First-principles data

| Compound | Space group | System | expt. | Functional | Result |
|---|---|---|---|---|---|
| Ni₃ScO₃N | No. 221 | - | - | r2SCAN meta-GGA | volume per atom 9.5 Å^3/atom |
| Pt3O4F4 | C2/m | - | - | r2SCAN+D4 | mass density 8.89 g/cc; energy relative to competing phases 62 meV/atom |
| tetragonal SrSnO₃ | - | - | - | r2SCAN meta-GGA | formation energy per atom -2.48 eV atom⁻¹ |
| Ca₄Ru₂P | No. 5 | - | - | r2SCAN meta-GGA | volume per atom 25.9 Å^3/atom |
| EuHf(BO₃)₂ | No. 148 | - | - | GGA-PBEsol | f-electron excitation energy to the unoccupied bands in the Hubbard-I approximation 3.4 eV |
| MnB4 | Pnnm | double counting: fixed, kelvin: 600 | - | PBEsol+DMFT at 600 K with a fixed double counting, paramagnetic | DMFT bandgap E_g in the PM phase 0.0 eV; DMFT quasiparticle mass enhancement m*/m_b 2.0; Sommerfeld constant per formula unit calculated within DMFT 9.8 mJ/(mol K²); largest dynamically screened local magnetic moment along a single axis in the paramagnetic phase (DMFT) 0.5 μ_B; highest DMFT-calculated instantaneous local moment along the quantization axis 1.80 μ_B |
| YH₂Cl | No. 11 | - | - | G0W0 with the Bethe-Salpeter equation (from r2SCAN) | theoretical E_g^opt (G0W0+BSE) 4.53 eV; lowest direct exciton energy (G0W0+BSE) 4.56 eV; theoretical excitonic binding energy entering the optical bandgap 0.51 eV |
| SnP₂S₆ | No. 146 | - | - | GGA-PBE | volume per atom 27.3 Å^3/atom |
| BaCd₂I₆ | No. 164 | - | - | HSE06+D3 | magnetic moment per atom 0.00 μ_B/atom |
| AlCrO₃ | No. 161 | - | - | GGA-PBE | mass density 4.51 g/cc; cohesive energy E_c 5.83 eV atom⁻¹ |
| KCoIO₆ | No. 74 | - | - | r2SCAN+U | largest atomic magnetic moment 0.65 μ_B; saturation magnetization 0.00 T; energy gain of the FM state over the most stable alternative spin configuration -76 meV per magnetic atom |
| CsNi₃Sn₅ | No. 191 | compare: unasked | - | RPBE | volume calculated with the RPBE functional 28.50 Å^3/atom; E_form (GGA-RPBE) -0.200 eV atom⁻¹ |
| SnS₂ | No. 227 | - | SnS2 (2H polytype, hexagonal layered, P-3m1): band gap = 2.48 eV (single crystal, 0 K, FTIR optical absorption) | HSE06 hybrid DFT | theoretical band-gap energy 2.07 eV |
| RbMnFeF₆ | No. 47 | - | - | r2SCAN+rVV10 | volume per atom 14.7 Å^3/atom |
| KNa₅Bi₂ | No. 123 | element: Na | - | r2SCAN+rVV10 | average binding energy of interstitial Na -0.28 eV atom⁻¹; average Na intercalation voltage -0.28 V; volume expansion upon Na insertion 70.7 %; sodium uptake in atoms per formula unit 4; energy above the convex hull of competing phases when fully loaded with sodium 100 meV/atom |
| SnTe | Pm-3m | - | SnTe (Fm-3m): band gap = 0.3 eV (0 K) | r2SCAN+rVV10 | theoretical band-gap energy 0.00 eV |
| monoclinic GeAs | - | - | - | r2SCAN+D4 | volume per atom 24.1 Å^3/atom |
| ThOs₂Si₂ | No. 139 | - | - | r2SCAN meta-GGA | mass density 12.75 g/cc; energy relative to competing phases -140 meV/atom; cohesive energy E_c 7.09 eV atom⁻¹; density of states at the Fermi energy 0.49 per eV per atom |
| AgCrTe2 | R3m | - | - | r2SCAN meta-GGA | largest atomic magnetic moment 3.22 μ_B; saturation magnetization 0.00 T; energy gain of the FM state over the most stable alternative spin configuration -5 meV per magnetic atom |
| PtZn₂In | No. 63 | - | - | r2SCAN meta-GGA | formation energy per atom -0.37 eV atom⁻¹ |
| Ag₅Fe₃Al₂S₁₀ | No. 21 | - | - | r2SCAN meta-GGA | volume per atom 21.0 Å^3/atom |
| ScTaO₄ | No. 119 | - | - | r2SCAN meta-GGA | mass density 6.10 g/cc; energy relative to competing phases 31 meV/atom; cohesive energy E_c 7.34 eV atom⁻¹ |
| Li₂SiSe₃ | No. 36 | - | - | r2SCAN+rVV10 | mass density 3.41 g/cc; energy relative to competing phases 5 meV/atom; cohesive energy E_c 3.69 eV atom⁻¹ |
| Ge₂H₇Cl₃ | No. 1 | - | - | r2SCAN+D4 | mass density 1.95 g/cc |